First-principles data

MgZnO2 [P-4m2], neutral Mg vacancy, 64-atom cell | RPBE | total spin moment per cell: 2 Bohr magnetons | maximum site-projected spin moment: 0.352 Bohr magnetons
C40 TaSi2 [P6222], (0001) surface, 8.8 Å film | PET-MAD-S 1.6 (machine-learned potential) | surface energy: 2.3 J/m²
TiNbAlC [P-6m2] | PBE | compression modulus: 161 GPa; vs experiment: TiNbAlC (alloy, P63/mmc): bulk modulus = 183 GPa (synchrotron XRD in diamond anvil cell)
(010)-oriented ordered AlP0.25As0.5Sb0.25 surface [Cm], 4.1 Å film | HSE06 | E_vac − E_VBM: 6.0 eV